DFT results

Formula  Space group  Case  experimental value  Method  Result
ScBa$_{2}$TaO$_{6}$  Amm2, orthorhombic  on the lattice of ScPb2TaO6  unstrained ScBa2TaO6 (Fm-3m): band gap 4.66 eV (powder, diffuse reflectance)  RS-DDH  theoretical smallest direct gap 3.545 eV
LiSi$_{2}$P$_{3}$  Imm2, orthorhombic  +0.75% shear strain between [001] and [100]  -  HSE06  mean distance to the nearest neighbour 2.247 Å; shortest distance from P to its first shell of neighbours 2.190 Å; longest distance from P to its first shell of neighbours 2.458 Å
BaAl$_{2}$S$_{4}$ (barium aluminum sulfide)  I422, tetragonal  -  BaAl2S4 (cubic, Pa-3): band gap 4.1 eV  HSE06  theoretical band gap 4.93 eV
YRu$_{2}$GeSi  I4mm, tetragonal  +3% biaxial strain in the (001) plane  -  r2SCAN  lattice constant a 4.324 Å; lattice constant c 9.456 Å; density 7.360 g/cm³; mean distance to the nearest neighbour 2.556 Å; shortest distance from Si to its first shell of neighbours 2.382 Å; longest distance from Si to its first shell of neighbours 2.554 Å
Sr$_{3}$Al$_{2}$As$_{4}$  C2/c, monoclinic  +1.5% biaxial strain in the (100) plane  -  DD-PBE0  theoretical smallest direct gap 1.841 eV
In$_{2}$Al$_{5}$P$_{3}$As$_{4}$  R3m, rhombohedral  -1.5% uniaxial strain along [0001]  -  MACE-MPA-0+D3(BJ) (machine-learned potential)  energy relative to the unstrained cell 2.009 meV/atom; uniaxial stress, positive in tension -1.843 GPa
In$_{7}$Sn$_{2}$  P$\bar{3}$1m, trigonal  +0.8% biaxial strain in the (11-20) plane  -  r2SCAN  energy relative to the unstrained cell 0.606 meV/atom; mean in-plane stress, positive in tension 0.568 GPa
Ir3Ga2B  Pmm2  -  -  PET-OMat-S (machine-learned potential)  volume 13.5 Å³ per atom
HfTaPt$_{10}$  C2/m, monoclinic  -  -  vdW-DF  density of states within about 0.4 eV of the Fermi level 0.727 states/eV per atom
SrCd$_{3}$S$_{4}$  P4/mmm, tetragonal  -  -  r2SCAN  mean electron mass 0.22 electron masses
In$_{3}$Al$_{4}$As$_{7}$  R3m, rhombohedral  -  -  HSE12s+SOC  theoretical band gap 1.40 eV
ordered Ba$_{0.5}$Sr$_{0.5}$Te  P4/mmm, tetragonal  -1% uniaxial strain along [001]  -  PET-OMat-S (machine-learned potential)  energy relative to the unstrained cell 0.933 meV/atom; uniaxial stress, positive in tension -0.729 GPa
Ga$_{3}$AlP$_{2}$Sb$_{2}$  R3m, rhombohedral  -  -  PBE0  volume 24.5 Å³ per atom
LaAlS$_{2}$  Pmn2$_{1}$, orthorhombic  -  -  PBEsol  hole mass (harmonic mean over directions) 0.759 m_e; shear modulus (Hill average) 46.06 GPa; Young's modulus (Hill average) 112.7 GPa; highest zone-centre vibration of the computed cell 387.9 cm⁻¹; Poisson's ratio (Hill average) 0.223; longitudinal speed of sound in a polycrystal 5.287 km/s
VCoGa$_{2}$  P4/mmm, tetragonal  -  -  PET-OMat-S (machine-learned potential)  shear modulus (Hill average) 63.60 GPa; Young's modulus (Hill average) 167.4 GPa; elastic constant C11 238.5 GPa; elastic constant C12 86.57 GPa; elastic constant C13 135.5 GPa; elastic constant C33 175.3 GPa
KNaAu$_{2}$Se$_{2}$  Amm2, orthorhombic  -  -  PBEsol  energy of formation -0.60 eV per atom